{"compound": "monoclinic HfZr2TaSe8", "space_group": "P2/m", "system": "-2.4% uniaxial strain parallel to [001]", "method": "PBE+D3(BJ)", "volume [A^3/atom]": 22.8}
{"compound": "InGaZnO4", "space_group": "R3m", "method": "GGA-PBE", "remark": "doubtful: it includes the strain energy of another functional's geometry", "formation energy [eV/atom]": -1.64}
{"compound": "monoclinic ordered Ge0.25Si0.75O2", "space_group": "C2/m", "system": "+2% strain along the [001] axis, no transverse cell relaxation", "method": "GGA-PBEsol", "electron effective mass m* [m₀]": 0.41}
{"compound": "Hf5TiN6", "space_group": "P4/mmm", "method": "AM05", "volume [A^3/atom]": 11.1}
{"compound": "orthorhombic La2ZrTiO7", "space_group": "Cmc2_1", "system": "-1% uniaxial strain parallel to [100]", "method": "MACE-MPA-0 (machine-learned potential)", "volume [A^3/atom]": 14.1}
{"compound": "rhombohedral ScZnAlO4", "space_group": "R3m", "system": "biaxially strained by -2% in the (0001) plane", "method": "GGA-PBEsol", "cell parameter a [angstrom]": 3.154, "lattice constant c [angstrom]": 25.70, "ρ [g/cm³]": 4.530, "average distance from each atom to its closest neighbor [angstrom]": 1.917, "shortest center-to-vertex distance in the O coordination polyhedron [angstrom]": 1.821, "largest O–ligand distance in the first coordination shell [angstrom]": 2.109}
{"compound": "hexagonal ordered Ge1.5Si1.5N4", "space_group": "P-6", "method": "HSE06@PBE", "calculated energy gap [eV]": 4.37}
{"compound": "LiMnPO4", "space_group": "Pnma", "method": "PBEsol+U", "remark": "not the ground state", "magnetic moment [μB per atom]": 0.71}
{"compound": "GeSiO4", "space_group": "I41md", "system": "+0.5% uniaxial strain along [110]", "method": "rigid-ion Morse (force field)", "volume [A^3/atom]": 8.9}
{"compound": "orthorhombic Ag2CuSn", "space_group": "Pmm2", "system": "at 15 GPa", "method": "GGA-PBE", "cell parameter a [angstrom]": 4.530, "lattice parameter b [angstrom]": 5.737, "lattice constant c [angstrom]": 4.870, "ρ [g/cm³]": 10.44, "average distance from each atom to its closest neighbor [angstrom]": 2.771, "shortest center-to-vertex distance in the Ag coordination polyhedron [angstrom]": 2.753}
{"compound": "trigonal ordered In0.375Ga0.375Al0.25As", "space_group": "P3m1", "system": "biaxially strained by +1.2% in the (0001) plane", "method": "GFN1-xTB (tight binding)", "strain energy Es [meV atom⁻¹]": 2.363, "⟨σ∥⟩ (tension positive) [GPa]": 1.284}
{"compound": "trigonal S", "space_group": "P3_121", "method": "PET-MAD-S 1.6+D3(BJ) (machine-learned potential)", "remark": "without LO-TO splitting", "top zone-centre optical mode [cm⁻¹]": 456, "experiment": "S (Fddd): highest zone-centre phonon = 477 cm⁻¹ (the highest of the modes with A_g symmetry, below 20 K, by vibrational spectroscopy)"}